1. Pb$_4$Nb$_2$O$_9$ [No. 164], 4 GPa: r²SCAN mean electron mass 0.68 electron masses
2. CdZnMn$_4$O$_8$ [No. 22]: GGA-PBEsol volume 11.2 Å³ per atom
3. NaGaS$_2$ [No. 187]: DFT-LDA energy of formation -0.36 eV per atom
4. GeO [No. 129], 1.5 GPa: DFT-LDA (remark: without LO-TO splitting) top optical phonon 530 cm⁻¹
5. θ-TaN [P-6m2]: LDA (VWN)+SOC density of states within about 0.2 eV of the Fermi level 0.027 states/eV per atom
6. TaSi$_3$C$_3$Sn [No. 156]: GGA-PBE (remark: doubtful: it includes the strain energy of another functional's geometry) energy of formation 0.41 eV per atom
7. CrFeO$_3$ [No. 148], uniaxial strain ε = -2.4% along [0001]: GGA-PBE volume 9.9 Å³ per atom
8. SrCaTiMnO6 [Pmmm], -1.5% biaxial strain in the (001) plane: RPBE net moment 0.30 μB per atom
9. MgZnGe2O6 [R3], at 6 GPa: HSE06@PBE calculated smallest direct gap 5.356 eV
10. HgBiO$_2$ [No. 99]: GGA-PBE density of states within about 0.2 eV of the Fermi level 1.036 states/eV per atom, mean Fermi velocity 1.371 10⁵ m/s
11. TiNbAlC [P-6m2], +1% biaxial strain in the (0001) plane: GGA-PBEsol lattice constant a 3.080 Å, lattice constant c 13.70 Å, density 5.302 g/cm³, mean distance to the nearest neighbour 2.310 Å, shortest distance from Nb to its first shell of neighbours 2.182 Å, longest distance from Nb to its first shell of neighbours 2.182 Å
12. BiSe [P63/mmc]: PET-OMat-S (machine-learned potential) energy of formation -0.14 eV per atom [observed: BiSe (P-3m1): formation enthalpy -44 kJ/mol, or -0.228 eV/atom (298.15 K, solution calorimetry)]
13. InAuCuSn [No. 156]: MACE-MPA-0 (machine-learned potential) shear modulus (Hill average) 18.89 GPa, Young's modulus (Hill average) 51.99 GPa, elastic constant C11 85.70 GPa, elastic constant C12 64.39 GPa, elastic constant C13 50.62 GPa, elastic constant C33 129.5 GPa
14. InGaSbAs3 [P3m1]: GGA-PBE (remark: without LO-TO splitting) top optical phonon 221 cm⁻¹
15. HfTiO$_2$S$_2$ [No. 65]: GGA-PBEsol longest distance from O to its first shell of neighbours 2.115 Å
16. MnFe$_2$Pt [No. 25], uniaxial strain ε = -3% along [010]: GGA-PBE density of states within about 0.2 eV of the Fermi level 0.887 states/eV per atom, spin polarisation near the Fermi level -18.85 %, largest spin moment on one atom 3.325 μB, energy relative to the unstrained cell 1.867 meV/atom, uniaxial stress, positive in tension -1.648 GPa
17. RuCoGeSi [No. 31]: vdW-DF-cx net moment 0.10 μB per atom
18. SnGeO$_4$ [No. 13], biaxially strained by -2% in the (001) plane: SCAN mean electron mass 0.20 electron masses
19. Nb2IrCo5 [Amm2]: MACE-MPA-0 (machine-learned potential) volume 12.7 Å³ per atom
20. TaWS2Se2, sheet: GGA-PBEsol (remark: doubtful) work function 4.94 eV
21. NaIO$_2$H$_2$ [No. 63]: GGA-PBEsol density 3.568 g/cm³, mean distance to the nearest neighbour 1.914 Å, lattice constant a 6.761 Å, lattice constant b 7.036 Å, lattice constant c 7.196 Å, mean distance from the H site to its first shell of neighbours 1.843 Å
22. Cd [Im-3m]: PW91 volume 23.2 Å³ per atom [observed: Cd (P63/mmc): volume 21.59 Å³/atom (diffraction)]
23. TiO$_2$ [No. 137]: r2SCAN+rVV10 volume 9.7 Å³ per atom [observed: TiO2 (P42/mnm): volume 10.38 Å³/atom (diffraction)]
24. Zr2CN [R-3m]: GGA-PBE density of states within about 0.2 eV of the Fermi level 0.260 states/eV per atom, mean Fermi velocity 8.048 10⁵ m/s